First-principles data

Si (C2/m), +0.8% biaxial strain in the (001) plane by DFT (PBEsol) → cell volume per atom 21.1 Å3/atom; vs lab value: unstrained Si (Fd-3m): volume = 20.02 Å³/atom (298 K, diffraction)
VYO3 (Imma) by DFT (PBEsol) → ΔHf -3.00 eV atom⁻¹
Bi2SbTe3 (P3m1), (0001) in-plane biaxial strain of +2%, no out-of-plane cell relaxation by PET-OMAD-S+D3(BJ) (machine-learned potential) → E_strain 6.649 meV/atom, average in-plane normal stress (+ tensile, − compressive) 1.672 GPa
ordered PbTe0.75Se0.25 (Pm-3m), -1% axial strain in the [110] direction by DFT (PBEsol) → cell volume per atom 31.9 Å3/atom
Sn4Ge5C (R3m) by r2SCAN meta-GGA (remark: doubtful: it includes the strain energy of another functional's geometry) → ΔHf 0.42 eV atom⁻¹
Pd2CoFe3 (P3m1), at the lattice parameters of Fe3CoMn2 by DFT (PBE) → net magnetic moment μ 0.36 μB/atom
Ni3Pd3FeMn (Amm2), -0.75% axial strain in the [010] direction by MACE-MPA-0 (machine-learned potential) → E_strain 0.314 meV/atom, axial stress under uniaxial loading (tensile positive) -1.004 GPa
Mn4YLa3Ge4 (P4mm) by DFT (PBE) → ΔHf -0.49 eV atom⁻¹
Cd4MgZnSe2Te4 (P3m1) by HSE06@PBE → calculated band gap 1.27 eV
Sc3InAlN5 (Cm), +3.6% biaxial strain in the (100) plane by r2SCAN meta-GGA → d_max from N to its first coordination shell 2.494 Å, out-of-plane strain ε⊥ for the (100) orientation -1.736 %
TaScO4 (P21), ε = +1% along [100], all other strain components zero by DFT (PBE) → nearest-neighbor distance averaged over all atoms 2.031 Å, shortest O–X distance (X in the first shell) 1.961 Å, d_max from O to its first coordination shell 2.237 Å
Fe (Fm-3m) by AM05 → C12 240.5 GPa, C44 269.0 GPa, ν (Hill average) 0.249, longitudinal wave velocity of the polycrystalline aggregate 7.779 km s⁻¹, transverse sound velocity vt of the polycrystalline aggregate 4.496 km s⁻¹, Debye temperature ΘD from the average sound velocity 693.5 K; vs lab value: Fe (Im-3m): longitudinal speed of sound = 5.96 km/s, Debye temperature = 453 K (calorimetric, fitted to heat capacity curve); Fe (phase not stated): transverse speed of sound = 3240 m/s (polycrystal, 293 K, isotropic, unbounded solid); Fe (α, bcc, Im-3m): Poisson's ratio = 0.28
SbNbTe5 (Pm) by PET-OMat-S (machine-learned potential) → lowest ω_opt(Γ) (< 0 if imaginary) -82.22 1/cm
MnCrB8 (P2/m) by DFT-LDA → net magnetic moment μ 0.04 μB/atom
Ti6AlSiC4 (P-6m2) by DFT (PBEsol) → unit cell dimension a 3.047 Å, c 18.02 Å, ρ_calc 4.474 g/cm³, nearest-neighbor distance averaged over all atoms 2.201 Å, shortest Si–X distance (X in the first shell) 2.684 Å, d_max from Si to its first coordination shell 2.684 Å; vs lab value: Ti3Si0.5Al0.5C2 (alloy, P63/mmc): density = 4.35 g/cm³ (polycrystal, 298 K)
ordered Sn0.125Si0.875 (Pm), (001)-plane biaxial strain: -1.5% by PET-MAD-S 1.6 (machine-learned potential) → cell volume per atom 21.4 Å3/atom
HfO2 (I41/amd), on the lattice of TiO2 by PBE0 → calculated minimum direct band gap 7.143 eV; vs lab value: unstrained HfO2 (monoclinic, P21/c): smallest direct gap = 5.61 eV (powder, 300 K, diffuse reflectance)
TiZrHfN3 (P3m1), (0001)-plane biaxial strain: +1.5% by DFT (PBEsol) → cell volume per atom 11.0 Å3/atom
Ni2Au (I4/mmm) by DFT (PBEsol) → net magnetic moment μ 0.32 μB/atom
TiZrBa2O6 (Amm2) by PET-MAD-S 1.6+D3(BJ) (machine-learned potential) (remark: without LO-TO splitting) → highest optical phonon frequency at Γ 703 1/cm
ordered AlAs0.5Sb0.5 (Pmn21) by PET-OMat-S (machine-learned potential) → VRH shear modulus G 33.70 GPa, Young's modulus (Voigt–Reuss–Hill average) 84.44 GPa, ν (Hill average) 0.253, estimated Vickers hardness (empirical correlation) 5.089 GPa, longitudinal wave velocity of the polycrystalline aggregate 5.111 km s⁻¹, transverse sound velocity vt of the polycrystalline aggregate 2.939 km s⁻¹
Fe3N (P6322), (11-20)-plane biaxial strain: +1% by DFT (PBEsol) → calculated band gap 0.00 eV
SiSe2 (Pa-3) by PET-OMat-S (machine-learned potential) (remark: doubtful: it includes the strain energy of another functional's geometry) → energy difference ΔE with respect to the Ibam phase 450.4 meV/atom
L12 ScPd3 (Pm-3m) by revPBE → cell volume per atom 16.4 Å3/atom; vs lab value: volume = 15.63 Å³/atom (diffraction)